In the lab, NaCl (Fm-3m) shows a static permittivity of 5.9. We ran LDA on B1 NaCl and found that its ε(0) is 5.4.
When MgCdW<sub>2</sub>O<sub>8</sub> (No. 3) (uniaxially strained by +2.4% along [001]) is calculated with HSE06@PBE, the calculated smallest valence-to-conduction band gap at the same k-point is 4.904 eV.
When CdSnO<sub>2</sub> (No. 99) is calculated with PET-OMat-S (machine-learned potential), the V/N is 18.4 Å³/atom.
We ran MACE-MPA-0 (machine-learned potential) on MgB<sub>2</sub>Si<sub>2</sub> (No. 58) and found that its V/N is 13.3 Å³/atom.
When Ti<sub>2</sub>PdCu (No. 25) (using the Ti<sub>2</sub>PdAu cell parameters) is calculated with PBE, the N(E) within ~0.2 eV of E<sub>F</sub> is 1.144 states/eV per atom and the Fermi-surface average of v<sub>F</sub> is 2.391 10⁵ m/s.
When Na<sub>2</sub>Mn<sub>2</sub>PAs (No. 99) is calculated with MACE-MPA-0 (machine-learned potential) (remark: doubtful: it relaxed to a cell whose proportions differ from the given one's by over 8%), the V/N is 18.1 Å³/atom.
We ran PBE on rock-salt VN (No. 225) (remark: without LO-TO splitting) and found that its highest-frequency Γ mode without LO–TO splitting is 362 1/cm.
When IrCrO4 (Cmmm) is calculated with PBE (remark: not the ground state), the N(E) within ~0.4 eV of E<sub>F</sub> is 0.468 states/eV per atom and the maximum spin magnetic moment on a single atom is 1.676 μ_B.
We ran LDA on SbBN<sub>2</sub> (No. 164) and found that its E<sub>form</sub> is 0.33 eV/atom.
We ran PBE on Co<sub>3</sub>Al (No. 164) (remark: not the ground state) and found that its lattice parameter a is 2.594 Å, its c-axis lattice parameter is 7.959 Å, its mass per unit volume is 7.299 g/cc and its average nearest-neighbor distance is 2.474 Å.
We ran PBE on HoCr<sub>2</sub>Mn<sub>4</sub>Sn<sub>6</sub> (No. 35) and found that its V/N is 17.9 Å³/atom.
When Ba2SrTi3O9 (P3m1) (+2% uniaxial strain along [1-100], other dimensions held) is calculated with rigid-ion Morse (force field) (remark: doubtful), the strain-induced change in total energy is 4.743 meV/atom and the uniaxial stress (tension positive) is 5.872 GPa.